First-principles data

Task: estimate the HSE06 result for Al-site Cd in delafossite CuAlO2 in R-3m, No. 166 (sublattice concentration 1/7).
Answer: theoretical largest spacing between adjacent energy levels near the Fermi level 2.493 eV, theoretical E_LUMO − E_HOMO 0.000 eV, M_tot per cell 1 μB and maximum spin magnetic moment on a single atom 0.181 μB

Q: What does HSE06@PBE give for ordered Ga0.75Al0.25N in Cm, No. 8?
A: The theoretical band-gap energy is 3.99 eV.
In experiments on Ga0.75Al0.25N (alloy, P63mc), the band gap is 3.95 eV (film, 106 nm, 300 K, spectroscopic ellipsometry).

Task: estimate the PBE result for Sn2SiGe3 in Cmc21 (remark: doubtful).
Answer: GH 36.44 GPa, Young's modulus (Voigt–Reuss–Hill average) 89.22 GPa, Poisson's ratio (Voigt–Reuss–Hill average) 0.224, hardness (Vickers, empirical estimate) 5.503 GPa, polycrystalline longitudinal sound velocity 4.540 km/s and transverse wave speed cT in a polycrystalline solid 2.707 km/s

Task: estimate the rev-vdW-DF2 result for N substituting for C (site 1 of 2) in graphite (C) in P63/mmc (2.08% N) (remark: doubtful).
Answer: M_tot per cell 0.159 μB and maximum spin magnetic moment on a single atom 0.015 μB

Task: estimate the LAK result for In-site Cd (4-fold site) in KAu4In6 in P-6m2, No. 187 (x_Cd = 16.7%).
Answer: density of electronic states g(E) within roughly 0.4 eV on either side of the Fermi level 0.317 states/eV per atom

Task: estimate the PET-MAD-S 1.6+D3(BJ) (machine-learned potential) result for a sheet of BiSbTe3 in R3m (1 layer).
Answer: energy of cleavage 0.35 J/m2

Q: What does PBEsol give for TiS in P-6m2, No. 187?
A: The density of electronic states g(E) within roughly 0.4 eV on either side of the Fermi level is 0.311 states/eV per atom.

Q: What does PBEsol give for the (110) surface of TiNbCN in P4/mmm (6.5 Å film)?
A: The nearest-neighbor distance averaged over all atoms is 2.101 angstrom, the slab thickness between the outermost nuclei is 4.597 angstrom and the min. internuclear distance is 2.008 angstrom.

Q: What does r2SCAN give for Cl-site Br (site 4 of 8) in ordered Mg0.25Zn0.75Cl2 in P1, No. 1 (sublattice concentration 1/16) (remark: doubtful: two programs disagree under PBEsol)?
A: The lattice parameter c is 7.861 angstrom and the relative variation of the volume per atom is 1.353 %.

Q: What does r2SCAN give for the (11-20) MgAl surface in R-3m, No. 166 (thickness t = 9.2 Å)?
A: The surface energy σ is 0.74 J/m2.

Q: What does GFN1-xTB (tight binding) give for neutral Cu at an interstitial site in ordered Ge0.9Si0.1 in R3m, No. 160 (40 atoms/cell)?
A: The theoretical E_LUMO − E_HOMO is 0.000 eV.

Q: What does PBE give for RhCo2 in Immm?
A: The formation energy per atom is 0.07 eV/atom.

Q: What does PBE give for the (11-20) CuPt-ordered GaP0.5As0.5 surface (thickness t = 8.0 Å)?
A: The theoretical band-gap energy is 1.18 eV.
As measured, bulk GaP0.5As0.5 (alloy, F-43m) has a band gap of 2.0 eV (300 K).

Task: estimate the PBEsol result for ordered Ta0.8Nb0.2C in R-3m, No. 166.
Answer: density of electronic states g(E) within roughly 0.4 eV on either side of the Fermi level 0.315 states/eV per atom

Q: What does r²SCAN+rVV10 give for Ni-site Pd in fluorite-type NiSi2 (sublattice concentration 1/8)?
A: The density of electronic states g(E) within roughly 0.4 eV on either side of the Fermi level is 0.283 states/eV per atom.

Q: What does PBEsol give for ordered LiGa0.5Al0.5O2 in C2/m, No. 12?
A: The GH is 92.93 GPa and the Young's modulus (Voigt–Reuss–Hill average) is 228.5 GPa.

Q: What does PBEsol give for a neutral Ag antisite on the Al site in AgAl in R-3m, No. 166 (32 atoms/cell)?
A: The density of electronic states g(E) within roughly 0.4 eV on either side of the Fermi level is 0.322 states/eV per atom.

Q: What does HSE06@PBE give for the (010) surface of Na2ZnHfO4 in C2/m (7.8 Å film)?
A: The ionization potential is 5.44 eV.

Q: What does PBE give for a neutral O interstitial in Si2CGe in P3m1 (32-atom cell, from the pure elements)?
A: The E_form is -1.93 eV.

Task: estimate the PBE0+D3(BJ) result for Hf3N2O3 in Cmcm.
Answer: theoretical largest spacing between adjacent energy levels near the Fermi level 5.337 eV and theoretical E_LUMO − E_HOMO 5.337 eV

Task: estimate the PBE result for Co-site Ni in Co2Cu3 in R-3m, No. 166 (x_Ni = 25%) (remark: doubtful).
Answer: M_tot per cell 4.943 μB

Q: What does PBE give for the (100) TiSiO4 surface in Cmmm, No. 65 (thickness t = 6.3 Å)?
A: The electron affinity is 4.67 eV.

Task: estimate the r2SCAN result for the (10-10) surface of hcp Ni in P63/mmc (8.6 Å film) (remark: doubtful: it includes the strain energy of another functional's geometry).
Answer: surface energy σ 2.11 J/m2
Experimentally, Ni (Fm-3m) has a mean surface energy of 1.82 J/m².

Task: estimate the PET-OMAD-S+D3(BJ) (machine-learned potential) result for ordered Mg0.5Cd0.5ClBr in Cm, No. 8.
Answer: minimum optical phonon frequency ω_min at the Γ point (imaginary modes negative) 63.87 cm⁻¹

Task: estimate the WC result for the (11-20) ordered Hf0.5Zr0.5N surface in P-6m2, No. 187 (thickness t = 7.9 Å).
Answer: theoretical band-gap energy 0.00 eV

Task: estimate the HSE06 result for ordered Hf0.25Zr0.25Ti0.5O2 in C222, No. 21.
Answer: theoretical band-gap energy 3.70 eV

Q: What does PBEsol give for Cd2PI in P3m1?
A: The GH is 7.36 GPa, the Young's modulus (Voigt–Reuss–Hill average) is 20.32 GPa, the C11 is 66.88 GPa, the C12 is 36.54 GPa, the C13 is 9.90 GPa and the C33 is 34.40 GPa.

Q: What does rev-vdW-DF2 give for a 2D sheet of ordered PtS0.25Se1.75 in Pm, No. 6 (1 ML)?
A: The theoretical band-gap energy is 1.33 eV.

Q: What does PBE give for the (111) fcc Cu surface (thickness t = 8.2 Å)?
A: The density of electronic states g(E) within roughly 0.2 eV on either side of the Fermi level is 0.343 states/eV per atom.

Task: estimate the HSE06@PBE result for a 2D sheet of ordered InBr0.5I0.5 in Amm2, No. 38 (N = 3 layers) (remark: doubtful).
Answer: electron affinity 3.19 eV

Task: estimate the HSE06@PBE result for the (001) Ga2Al2GeO8 surface in C2/m, No. 12 (thickness t = 22.9 Å).
Answer: electron affinity 4.66 eV

Q: What does PET-OMat-S+D3(BJ) (machine-learned potential) give for a 2D sheet of CuTe2Cl in P21/c, No. 14 (1 ML)?
A: The energy of cleavage is 0.46 J/m2.